First-principles data

Formula & Space group & System & measured & Method & Remark & Result \\
\hline
tetragonal MgBaAsBr & P4/nmm & -1% (110) biaxial strain & - & r²SCAN & - & volume 29.1 Å³/atom \\
tetragonal Sc$_{2}$PSe & P4/mmm & - & - & LDA & - & bulk modulus 107 GPa \\
KRb3BrCl3F4 & Amm2 & - & - & GGA-PBEsol & - & electron effective mass 1.29 m_e \\
hexagonal SnCuLa & P6$_{3}$mc & at the lattice parameters of LaAuSn & - & GGA-PBEsol & - & mean distance to the nearest neighbour 2.913 Å; mean distance from the Cu site to its 10 nearest neighbours 3.197 Å \\
trigonal YLa$_{5}$O$_{9}$ & P3m1 & - & - & r²SCAN & doubtful & hole mass (harmonic mean over directions) 2.524 m_e \\
orthorhombic cesium lead bromide & - & - & - & MACE-MPA-0 (machine-learned potential) & - & formation energy -1.48 eV/atom \\
KCuH2 & C2/m & +2% uniaxial strain along [001] & - & r²SCAN & - & static dielectric constant 8.9 \\
Ga4Al2N4SbP & Cm & +3% biaxial strain in the (100) plane, other dimensions held & - & r²SCAN & - & mean distance to the nearest neighbour 2.061 Å; shortest distance from N to its first shell of neighbours 1.948 Å; longest distance from N to its first shell of neighbours 2.130 Å \\
rhombohedral YRb$_{3}$Br$_{6}$ & R-3 & - & - & r2SCAN+rVV10 & - & formation energy -2.26 eV/atom \\
2H delafossite copper aluminum oxide & - & - & CuAlO2 (delafossite, R-3m): thermal conductivity 3.5 W/(m K) (298 K, bulk material), thermal conductivity 3.5 W/(m K) (298 K) & PET-OMAD-S (machine-learned potential) & - & mean lattice thermal conductivity at 300 K 46.59 W/(m K); lattice thermal conductivity across the c axis at 300 K 46.28 W/(m K); lattice thermal conductivity along the c axis at 300 K 47.21 W/(m K); mean lattice thermal conductivity at 300 K with a single isotope of each element 47.09 W/(m K) \\
tetragonal BaFBr & P4/nmm & at the lattice parameters of SrFBr & unstrained BaFBr (P4/nmm): band gap 8.3 eV (excitation spectrum threshold) & vdW-DF-C09 & - & theoretical band gap 4.57 eV \\
YLaAl2Si2 & P-3m1 & - & - & HSE & - & bulk modulus 84 GPa \\
trigonal AlInP$_{2}$ & P3m1 & external pressure of 1 GPa & - & r²SCAN & - & lowest optical phonon at the zone centre (negative if imaginary) 79.57 cm⁻¹; mean lattice thermal conductivity at 300 K 45.10 W/(m K); lattice thermal conductivity across the c axis at 300 K 51.23 W/(m K); lattice thermal conductivity along the c axis at 300 K 32.85 W/(m K); mean lattice thermal conductivity at 300 K with a single isotope of each element 45.29 W/(m K) \\
rhombohedral GaCu$_{3}$Hf$_{2}$ & R-3m & - & - & LDA & - & density of states within about 0.2 eV of the Fermi level 1.404 states/eV per atom; largest spin moment on one atom 0.001 μB \\
LiPd2Sn & Fm-3m & - & - & PET-MAD-S 1.6 (machine-learned potential) & without LO-TO splitting & highest zone-center phonon 348 cm-1 \\
trigonal AlRbAsH & P3m1 & - & - & PET-OMat-S (machine-learned potential) & - & formation energy -0.46 eV/atom \\
AgPdGa & P-6m2 & - & - & GGA-PBEsol & - & formation energy -0.34 eV/atom \\
ZrAgAl & Amm2 & - & - & r²SCAN & - & density of states within about 0.4 eV of the Fermi level 0.608 states/eV per atom \\
L12 FePd3 & Pm-3m & at 5 GPa & FePd3 (Cu3Au type, Pm-3m) at ambient pressure: saturation moment per atom 1.06 μB (300 K) & WC & - & magnetic moment 1.08 μB/atom \\
tetragonal PtMn$_{2}$Ge & P4/mmm & under uniaxial strain of -2.4% in the [100] direction & - & r²SCAN & - & lattice constant c 3.896 Å; density 10.59 g/cm³; mean distance to the nearest neighbour 2.733 Å; shortest distance from Mn to its first shell of neighbours 2.733 Å; longest distance from Mn to its first shell of neighbours 2.780 Å; mean transverse strain 0.898 % \\
orthorhombic RhCoLa & Imma & - & - & r²SCAN & not the ground state & formation energy -0.39 eV/atom \\
tetragonal barium diselenide & I4/mcm & - & - & revTPSS & - & theoretical smallest direct gap 1.581 eV \\
hexagonal silicon carbide & P-6m2 & - & SiC (R3m): volume 10.33 Å³/atom (diffraction) & LDA & - & volume 13.1 Å³/atom \\
ferroelectric orthorhombic hafnium oxide & - & under uniaxial strain of +0.5% in the [100] direction & - & GGA-PBEsol & - & energy relative to the unstrained cell 0.274 meV/atom; uniaxial stress, positive in tension 1.590 GPa \\
rhombohedral Al$_{3}$Ga$_{2}$PSb$_{4}$ & R3m & - & - & HSE & - & volume 27.3 Å³/atom \\
trigonal TiHf$_{4}$S$_{6}$Se$_{4}$ & P3m1 & +1% [1-100] uniaxial strain, lateral dimensions fixed & - & r2SCAN+D3(BJ) & - & lowest optical phonon at the zone centre (negative if imaginary) 12.62 cm⁻¹ \\
cubic PdOsP & F-43m & - & - & r²SCAN & without LO-TO splitting & highest zone-center phonon 333 cm-1 \\
cubic silver arsenide & Pm-3m & - & - & HSE & - & theoretical smallest direct gap 2.145 eV \\
monoclinic PtPdRb$_{4}$Se$_{4}$ & C2/m & - & - & rSCAN & - & theoretical band gap 0.92 eV \\
hexagonal RhBa & P6$_{3}$/mmc & - & - & HSE & - & formation energy -0.23 eV/atom \\
H4Na4SSe2Te & #8 & - & - & r2SCAN+D3(BJ)-ATM+SOC & doubtful & electron effective mass 0.67 m_e \\
cubic CdBe$_{3}$Te$_{4}$ & P-43m & - & - & SCAN0 & - & volume 25.1 Å³/atom \\